Calculated properties

- Cd₃PbS₄ (space group Pm), biaxially strained by +2.25% in the (001) plane: HSE computed lowest direct band-gap energy E_dir 2.540 eV, hole effective mass (harmonic mean over directions) 0.794 mₑ, elastic strain energy 4.896 meV/atom, average of the two in-plane principal stresses (tension taken as positive) 1.354 GPa
- In2B2N3P (space group Imm2), on the lattice of In2B2N3As: r²SCAN computed lowest direct band-gap energy E_dir 0.307 eV
- KBaP (space group F-43m), +2.4% biaxial strain in the (110) plane, other dimensions held: DD-r²SCANH computed lowest direct band-gap energy E_dir 2.318 eV
- PbSrCu₂Lu₂S₆ (space group Amm2), in the Lu₂Cu₂SrPbSe₆ lattice: optB86b-vdW computed lowest direct band-gap energy E_dir 1.593 eV
- monoclinic benzene (C₆H₆) (space group P2₁/c), pressure: 1.5 GPa: DD-r²SCANH computed lowest direct band-gap energy E_dir 6.784 eV
- In₄Te₂SeS (space group R3m): HSE06+D3 computed lowest direct band-gap energy E_dir 0.988 eV
- LiH₃O₂ (space group C2/m), biaxially strained by +0.75% in the (001) plane: r²SCAN+D4 computed lowest direct band-gap energy E_dir 5.770 eV
- SnLi₈GeO₈ (space group Amm2), shear strain of +1.5% between the [010] and [001] directions: evGW@r²SCAN computed lowest direct band-gap energy E_dir 6.799 eV, median ħω of optical transitions 13.61 eV
- C₁₈H₄Cl₄As₄S₄ (space group P-1), +3% uniaxial strain parallel to [001]: HSE06+D3(BJ) computed lowest direct band-gap energy E_dir 1.607 eV
- post-aragonite CaCO₃, pressure: 8 GPa: DD-RSH-CAM computed lowest direct band-gap energy E_dir 8.768 eV
- HgCd₂MgS₄ (space group I-42m), +1.6% uniaxial strain parallel to [100]: DFT-LDA computed lowest direct band-gap energy E_dir 0.946 eV
- C6Al2Cl10N2S4 (space group P-1): DD-r²SCANH computed lowest direct band-gap energy E_dir 2.520 eV
- stannite-type HgCu₂GeS₄: HSE12+SOC computed lowest direct band-gap energy E_dir 1.607 eV; vs observed: HgCu2GeS4 (high-temperature orthorhombic, Pmn21): band gap 1.6 eV
- GaLiRb₂F₆ (space group Fm-3m): DD-r²SCANH computed lowest direct band-gap energy E_dir 12.30 eV
- Zn₆Cd₂SeSTe₆ (space group Cm): evGW0@r²SCAN computed lowest direct band-gap energy E_dir 1.914 eV
- In₂ZnGeO₆ (space group R3), -0.8% uniaxial strain parallel to [0001]: evGW0@r²SCAN computed lowest direct band-gap energy E_dir 3.684 eV
- γ-SeO₂: rev-vdW-DF2 computed lowest direct band-gap energy E_dir 3.559 eV
- Al₆Se₅S (space group P3m1), (0001) plane strained biaxially by +3%, remaining dimensions unchanged: PBEsol+D3 computed lowest direct band-gap energy E_dir 1.636 eV
- C₇H₁₀O₅ (space group P1), pressure: 3 GPa: PBEsol+D3(BJ) computed lowest direct band-gap energy E_dir 4.647 eV
- Hg₄Au₃AgS₄ (space group P-1), biaxially strained by +1.5% in the (100) plane: HSE computed lowest direct band-gap energy E_dir 1.939 eV, elastic strain energy 1.224 meV/atom, average of the two in-plane principal stresses (tension taken as positive) 0.511 GPa
- ZrNaPO₅ (space group C2/c), biaxially strained by +3.6% in the (001) plane: BLYP computed lowest direct band-gap energy E_dir 4.085 eV
- Al₃Sr₃Si₂SbO₁₄ (space group P321), biaxially strained by +0.75% in the (0001) plane: HSE computed lowest direct band-gap energy E_dir 6.005 eV, elastic strain energy 0.901 meV/atom, average of the two in-plane principal stresses (tension taken as positive) 1.380 GPa
- Mg₂PbSe₂Te (space group Immm), +1.5% uniaxial strain parallel to [001]: B3PW91 computed lowest direct band-gap energy E_dir 2.113 eV
- beta-InSe: DFT-LDA computed lowest direct band-gap energy E_dir 0.242 eV; vs observed: band gap 1.34 eV (single crystal, 17 K, optical absorption edge)
- InCs₂H₅ (space group P4/mmm): PBEsol+SOC computed lowest direct band-gap energy E_dir 1.897 eV
- HfGeO₄ (space group I4₁/a), biaxially strained by -1.2% in the (110) plane: r²SCAN computed lowest direct band-gap energy E_dir 5.061 eV
- Ag₃AsO₄ (space group C2/c): HSE computed lowest direct band-gap energy E_dir 1.772 eV; vs observed: Ag3AsO4 (P-43n): band gap 1.55 eV (powder, diffuse reflectance)
- Cs2NaNF6 (space group Fm-3m): DD-PBE0 computed lowest direct band-gap energy E_dir 6.043 eV
- Mg₃BeSe₂Te₂ (space group Pmm2): HSE computed lowest direct band-gap energy E_dir 2.878 eV
- La3YLu2O9 (space group P3m1), +1% uniaxial strain along [0001]: HSE computed lowest direct band-gap energy E_dir 5.556 eV, elastic strain energy 0.450 meV/atom, tension-positive uniaxial stress 1.096 GPa
- WGaInO₆ (space group P-31c), -1.5% uniaxial strain parallel to [0001]: HSE computed lowest direct band-gap energy E_dir 4.271 eV, elastic strain energy 1.463 meV/atom, tension-positive uniaxial stress -2.499 GPa
- Bi₄Sc₂Ba₃ (space group C2/m): GW (G₀W₀@PBE) computed lowest direct band-gap energy E_dir 1.143 eV